Simulation summary

DFT-r2SCAN predicts that TiS (space group R-3m) has a density of states within about 0.2 eV of the Fermi level of 0.783 states/eV per atom.
DFT-r2SCAN gives RhCoAl2 (space group P4/mmm) a density of states within about 0.2 eV of the Fermi level of 0.252 states/eV per atom, a mean Fermi velocity of 4.984 10⁵ m/s, a spin polarisation near the Fermi level of 48.45 % and a largest spin moment on one atom of 0.588 μB.
rVV10 predicts that CrVP2 (space group Imm2) has a density of states within about 0.2 eV of the Fermi level of 0.636 states/eV per atom and a mean Fermi velocity of 2.733 10⁵ m/s.
TPSS gives Mn2CoPt (space group P4/mmm, No. 123) (on the lattice of Mn2CoNi) a density of states within about 0.2 eV of the Fermi level of 0.588 states/eV per atom, a mean Fermi velocity of 3.490 10⁵ m/s, a spin polarisation near the Fermi level of 52.00 % and a largest spin moment on one atom of 3.268 μB.
LAK predicts that Sr2HfNbO6 (space group Pmmm, No. 47) has a density of states within about 0.2 eV of the Fermi level of 0.250 states/eV per atom.
DFT-PBE predicts that Cr2Si (space group P-3m1, No. 164) (-2.4% biaxial strain in the (11-20) plane, other dimensions held) (remark: doubtful) has a density of states within about 0.2 eV of the Fermi level of 0.856 states/eV per atom, a spin polarisation near the Fermi level of -18.03 %, a largest spin moment on one atom of 1.221 μB, an energy relative to the unstrained cell of 19.35 meV/atom and a mean in-plane stress, positive in tension of -11.27 GPa.
DFT-PBE gives CoAgCu6 (space group P4/mmm, No. 123) (-2% biaxial strain in the (001) plane) (remark: doubtful) a density of states within about 0.2 eV of the Fermi level of 0.599 states/eV per atom and a mean in-plane stress, positive in tension of -2.772 GPa.
PBE+D3 gives ordered Sn0.5Ge0.5 (space group R3m, No. 160) (+1.6% biaxial strain in the (0001) plane) a density of states within about 0.2 eV of the Fermi level of 0.117 states/eV per atom, an energy relative to the unstrained cell of 4.226 meV/atom and a mean in-plane stress, positive in tension of 1.394 GPa.
DFT (LDA) predicts that α-TiO (space group C2/m) has a density of states within about 0.2 eV of the Fermi level of 0.408 states/eV per atom.
WC gives Mn3AuZn2 (space group Cmmm, No. 65) (+0.8% uniaxial strain along [001]) a density of states within about 0.2 eV of the Fermi level of 0.863 states/eV per atom, a spin polarisation near the Fermi level of -55.52 % and a largest spin moment on one atom of 3.248 μB.
DFT (LDA) gives Y3ScCu4 (space group Im-3m, No. 229) (+3% biaxial strain in the (001) plane, other dimensions held) a density of states within about 0.2 eV of the Fermi level of 0.646 states/eV per atom, an energy relative to the unstrained cell of 20.31 meV/atom and a mean in-plane stress, positive in tension of 5.560 GPa.
DFT (LDA) predicts that VSnSe4 (space group P-3m1) (-0.75% uniaxial strain along [11-20]) has a density of states within about 0.2 eV of the Fermi level of 0.444 states/eV per atom, a spin polarisation near the Fermi level of 66.70 % and a largest spin moment on one atom of 1.532 μB.
DFT-PBEsol gives a 2D form of ZrSSe (on the lattice of TiSSe) a density of states within about 0.2 eV of the Fermi level of 0.275 states/eV per atom.
DFT-r2SCAN predicts that WC-type hafnium nitride has a density of states within about 0.2 eV of the Fermi level of 0.749 states/eV per atom.
DFT-PBEsol predicts that CrMn2Si (space group Fm-3m, No. 225) has a density of states within about 0.2 eV of the Fermi level of 0.856 states/eV per atom and a mean Fermi velocity of 2.295 10⁵ m/s.
DFT (LDA) predicts that CoPd3 (space group P6_3/mmc, No. 194) has a density of states within about 0.2 eV of the Fermi level of 1.484 states/eV per atom, a spin polarisation near the Fermi level of -75.08 % and a largest spin moment on one atom of 2.048 μB. As measured, CoPd3 (alloy, Fm-3m) has an ordered moment of 2 μB (for Co, neutron diffuse scattering).
DFT (LDA) gives CuIn (space group P4/mmm, No. 123) (started as Cmmm) a density of states within about 0.2 eV of the Fermi level of 0.364 states/eV per atom.
r2SCAN+rVV10 gives NbSiC2 (space group R3m, No. 160) a density of states within about 0.2 eV of the Fermi level of 0.434 states/eV per atom and a mean Fermi velocity of 3.504 10⁵ m/s.
rev-vdW-DF2 gives ReSSe (space group P-3m1) a density of states within about 0.2 eV of the Fermi level of 0.682 states/eV per atom.
RPBE predicts that gold(I) phosphide (space group P-3m1, No. 164) has a density of states within about 0.2 eV of the Fermi level of 0.305 states/eV per atom.
DFT (LDA) gives CaOsO2Se (space group P4/mmm) (at 12 GPa) (remark: doubtful) a density of states within about 0.2 eV of the Fermi level of 0.395 states/eV per atom.
DFT-r2SCAN predicts that Ta4Ru2N3 (space group C2/m) (+0.75% biaxial strain in the (001) plane) has a density of states within about 0.2 eV of the Fermi level of 0.544 states/eV per atom, an energy relative to the unstrained cell of 1.578 meV/atom and a mean in-plane stress, positive in tension of 2.993 GPa.
DFT-r2SCAN predicts that WPtS4 (space group P2/m, No. 10) has a density of states within about 0.2 eV of the Fermi level of 0.425 states/eV per atom.
DFT-r2SCAN predicts that GeSi7 (space group R3) (+2.4% biaxial strain in the (0001) plane) has a density of states within about 0.2 eV of the Fermi level of 0.055 states/eV per atom, an energy relative to the unstrained cell of 12.99 meV/atom and a mean in-plane stress, positive in tension of 4.458 GPa.